First-principles data

Crystal	Symmetry	System	Theory	Bulk modulus [GPa]	measured
rock-salt barium oxide	Fm-3m, no. 225	-	DFT (LDA)	86	bulk modulus 72 GPa (rock salt, 280 K, adiabatic, Hill average of single-crystal constants, ultrasonic pulse)
delafossite copper gallium oxide	-	at 10 GPa	DFT (PBEsol)	210	CuGaO2 (delafossite, R-3m) at ambient pressure: bulk modulus 202 GPa (powder)
trigonal HfWC	P3m1, no. 156	-	PET-MAD-S 1.6 (machine-learned potential)	234	-
trigonal Ru₂Pt	P-3m1, no. 164	-	CHGNet 0.3.0 (machine-learned potential)	260	-